First-principles data

When spodumene (AlLiSi2O6) is calculated with BEEF-vdW, the formation energy is -2.8 eV atom⁻¹. When it is measured, the formation enthalpy is -3055 kJ/mol (α-spodumene). We ran revPBE+D3 on FeLa4Sb2Se10 (Pbcm) (remark: D3 may have made this false; in its own antiferromagnetic order) and found that its total magnetic moment per atom is 0.0 μ_B/atom. When B1 titanium(IV) carbide is calculated with BEEF-vdW, with its ensemble's spread, the formation energy is -0.8 eV atom⁻¹. Measurements on it find a formation enthalpy of -44.1 kcal/mol (298 K). When Li2MoO4 (lithium orthomolybdate) (R-3) is calculated with r2SCAN, the static relative permittivity is 5. Experimentally, Li2MoO4 (R-3) has a static permittivity of 5.61 (ceramic, microwave, cold sintered, 95.7% dense). We ran r2SCAN on vysotskite (PdS) (P42/m) and found that its length of lattice vector a is 6.474 Å and its unit-cell parameter c is 6.636 Å. In the lab, PdS (P42/m) shows a = 6.429, c = 6.611 Å (tetragonal, single crystal, X-ray diffraction). We ran HLE17 on Dy2O3 (Ia-3) (on the r2SCAN structure) (remark: 4f levels left out) and found that its computed band gap Eg is 5.4 eV. As measured, Dy2O3 (Ia-3) has a band gap of 4.9 eV. We ran r2SCANh on Ir2S3 (diiridium trisulfide) (Pbcn) and found that its computed band gap Eg is 1.7 eV. When BaHo2CuO5 (Pnma) is calculated with LDA (remark: of the electrons alone, at long wavelengths), the refractive index n is 2.96 and the refractive index anisotropy (Δn) is 1.02. When H3PO4 (orthophosphoric acid) (P21/c) is calculated with PBEsol, the computed band gap Eg is 6.0 eV. We ran B3LYP on ZrB12 (zirconium dodecaboride) (Fm-3m) and found that its average volume per atom is 8 Å³ per atom. Experimentally, it has a volume of 7.81 Å³/atom (140 K, diffraction). When NbCuK2S4 (Fddd) is calculated with r2SCAN+D3, the average volume per atom is 25 Å³ per atom. Measurements on NbCuK2S4 (Fddd) find a volume of 26.50 Å³/atom (diffraction). We ran revPBE on CuB2O4 (I-42d) (remark: of the electrons alone, at long wavelengths) and found that its refractive index n is 2.23 and its refractive index anisotropy (Δn) is 0.178. Measurements on it find a refractive index of 1.75 (at 589 nm) and a size of the birefringence of 0.0031 (at 800 nm, 293 K, static birefringence at the 1.55 eV probe energy). When defect chalcopyrite cadmium gallium sulfide (I-4) is calculated with PBE0, the length of lattice vector a is 5.604 Å and the unit-cell parameter c is 10.258 Å. Experimentally, CdGa2S4 (I-4) has a = 5.577, c = 10.08 Å (defect chalcopyrite, 298 K). When bcc elemental barium is calculated with r2SCAN+rVV10, the E_coh is 2.23 eV atom⁻¹. Measurements on it find a cohesive energy of 42.5 kcal/mol, or 1.84 eV per atom (bcc, heat of sublimation). When C16 NiZr2 is calculated with r2SCAN, the formation energy is -0.3 eV atom⁻¹. In the lab, NiZr2 (I4/mcm) shows a formation enthalpy of -112 kJ/mol (powder, calorimetry). We ran RPBE on pyrochlore yttrium dititanate (Fd-3m) and found that its formation energy is -3.1 eV atom⁻¹. Experimentally, Y2Ti2O7 (Fd-3m) has a formation enthalpy of -3874 kJ/mol (298 K). We ran r2SCANh on hafnium indium carbide MAX phase (P63/mmc) and found that its formation energy is -0.8 eV atom⁻¹. We ran B3LYP on alpha-manganous sulfide and found that its computed lowest direct bandgap is 3.68 eV. When CaB4O7 (calcium tetraborate) (P21/c) is calculated with BEEF-vdW, the formation energy is -2.6 eV atom⁻¹. When it is measured, the formation enthalpy is -798.8 kcal/mol (single crystal, 298 K). We ran vdW-DF3-opt2 on pyrite-type MnTe2 (Pa-3) and found that its average volume per atom is 23 Å³ per atom. When MnTe2 (Pa-3) is measured, the volume is 27.89 Å³/atom (diffraction). We ran LAK on cubic elpasolite MnKCs2F6 and found that its length of lattice vector a is 9.012 Å. Experimentally, it has a = 9.067 Å (single crystal, single-crystal X-ray diffraction). When dicesium tin hexaiodide double perovskite (based on the r²SCAN-rVV10 crystal structure) is calculated with DD-RSH-CAM (remark: without spin–orbit coupling, which may invert its bands), the computed band gap Eg is 1.5 eV. When body-centered cubic elemental potassium is calculated with LDA, the shear modulus (isotropic average) is 1.46 GPa, the Young's modulus of a randomly oriented polycrystal is 3.96 GPa, the isotropic Poisson ratio ν is 0.354, the elastic constant C11 is 5.0 GPa, the elastic constant C12 is 4.2 GPa and the elastic constant C13 is 4.2 GPa. When it is measured, the shear modulus is 1.3 GPa (bcc), the Young's modulus is 3.53 GPa (bcc, 90 K), the Poisson's ratio is 0.35 (bcc, 298 K, annealed), the C11 is 4.16 GPa (6 K) and the C12 is 3.15 GPa (single crystal, 298 K). When TaNi3 (P21/m) is calculated with optB88-vdW, the total magnetic moment per atom is 0.0 μ_B/atom. When ZnMn2As2 (P-3m1) is calculated with LDA (remark: it relaxed far from the starting structure), the length of lattice vector a is 3.525 Å and the unit-cell parameter c is 6.937 Å. As measured, it has a = 4.099, c = 6.572 Å (diffraction). When CsCl-type CdTm is calculated with revTPSS, the bulk modulus K is 69 GPa. When LiClO4 (Pnma) is calculated with HSE06+D3, the computed band gap Eg is 8.6 eV. When AuCu3-type uranium trialuminide is calculated with HSEsol (remark: in its own antiferromagnetic order), the total magnetic moment per atom is 0.0 μ_B/atom. We ran RPBE on CuBa2TeO6 (C2/m) (remark: it relaxed far from the starting structure; the highest polar mode's) and found that its zone-center TO phonon frequency is 613 cm-1. We ran BLYP on Au (Fm-3m) and found that its shear modulus (isotropic average) is 6.63 GPa, its Young's modulus of a randomly oriented polycrystal is 19.5 GPa, its isotropic Poisson ratio ν is 0.469, its elastic constant C11 is 110 GPa, its elastic constant C12 is 99.6 GPa and its elastic constant C13 is 99.6 GPa. Measurements on Au (Fm-3m) find a shear modulus of 27 GPa (fcc), a Young's modulus of 79 GPa (fcc), a Poisson's ratio of 0.41 (293 K), a C11 of 192.44 GPa (single crystal, 296.5 K) and a C12 of 162.98 GPa (single crystal, 296.5 K). When InN (indium mononitride) is calculated with r2SCAN+D3, the longitudinal sound speed cl is 5.62 km/s, the S-wave velocity VS is 2.85 km/s and the Debye temperature is 382 K. Experimentally, it has a Debye temperature of 660 K (calorimetric, fit over narrow temperature range, heat capacity Debye fit). We ran optB88-vdW on GdVO4 (I41/amd) and found that its shear modulus (isotropic average) is 45.9 GPa, its Young's modulus of a randomly oriented polycrystal is 123 GPa, its isotropic Poisson ratio ν is 0.340, its elastic constant C11 is 233 GPa, its elastic constant C12 is 44.7 GPa and its elastic constant C13 is 81.1 GPa.